Calculations on 1T-titanium diselenide [No. 164] with HSE06+D3(BJ) yield a density of states within about 0.4 eV of the Fermi level of 0.184 states/eV per atom. With DFT (PBEsol), we obtain for YSc3Al4Ge4 [Cm] a bulk modulus of 93 GPa. With hybrid DFT (HSE06), we obtain for Al₃InAs₂SbP [No. 6] a calculated band gap of 1.2 eV. With DFT (r2SCAN), we obtain for Ba₃Br₅Cl [No. 38] a formation energy of -2.7 eV per atom. With DFT (PBEsol), we obtain for MnOsAl [P4/nmm] (+1% uniaxial strain along [100]) (remark: without LO-TO splitting) a highest zone-center phonon frequency of 384 cm⁻¹. Calculations on AuMnTiHf [No. 99] (constrained to the HfTiMnNi lattice) with hybrid DFT (HSE06) yield a lowest optical phonon at the zone centre (negative if imaginary) of 131.0 cm⁻¹. With hybrid DFT (HSE06), we obtain for MnPd2Ga [Fm-3m] (remark: without LO-TO splitting) a highest zone-center phonon frequency of 212 cm⁻¹. Calculations on ordered PbSe₀.₅Te₀.₅ [No. 166] (+3% (0001) biaxial strain, out-of-plane dimension fixed) with CHGNet 0.3.0 (machine-learned potential) yield an energy relative to the unstrained cell of 12.72 meV/atom and a mean in-plane stress, positive in tension of 1.949 GPa. With RPA@r²SCAN, we obtain for NaCaCO3F [P-6m2] a formation energy of -2.5 eV per atom. Calculations on Al₂In₃P₂Sb₃ [No. 160] (biaxial ε_∥ = -1.5%, (0001) plane) with DFT (r2SCAN) yield a lattice constant a of 4.280 Å, a lattice constant c of 53.58 Å, a density of 4.839 g/cm³, a mean distance to the nearest neighbour of 2.575 Å, a shortest distance from In to its first shell of neighbours of 2.561 Å and a longest distance from In to its first shell of neighbours of 2.833 Å. Calculations on Ir₂TaScCa [No. 119] with OFR2 yield a volume of 21 Å³ per atom. With SCAN+rVV10, we obtain for Be4Te3Se [Amm2] (+3% biaxial strain in the (010) plane) an energy relative to the unstrained cell of 12.13 meV/atom and a mean in-plane stress, positive in tension of 2.870 GPa. Calculations on Cd₃MnO₄ [No. 47] with DFT (PBEsol) (remark: not the ground state) yield a net magnetic moment of 0.6 μB per atom. With DFT (PBEsol), we obtain for ZnGeAs2 [Pna21] a volume of 22 Å³ per atom. In experiments on ZnGeAs2 (I-42d), the volume is 22.40 Å³/atom (diffraction). With PET-OMat-S (machine-learned potential), we obtain for AlMoB₄ [No. 191] (ε = -2.4% along [11̄00], all other strain components zero) an energy relative to the unstrained cell of 9.743 meV/atom and a uniaxial stress, positive in tension of -15.83 GPa. With r²SCAN-L, we obtain for thallium phosphide (TlP) [No. 87] (P = 1 GPa) a volume of 27 Å³ per atom.